YSi (P21/m) was studied in PET-OMat-S (machine-learned potential), where its volume per atom equals 21.7 A^3/atom.
Within hybrid DFT (HSE06), BiSbV2O8 (P2) is found to have a volume per atom of 17.3 A^3/atom.
SnTe (Cmc21) was studied in rev-vdW-DF2, where its volume per atom equals 32.2 A^3/atom. Measurements on SnTe (Fm-3m) find a volume of 31.11 Å³/atom (diffraction).
Within MACE-MPA-0 (machine-learned potential), FeNi5 (P-62m) is found to have a volume per atom of 11.0 A^3/atom.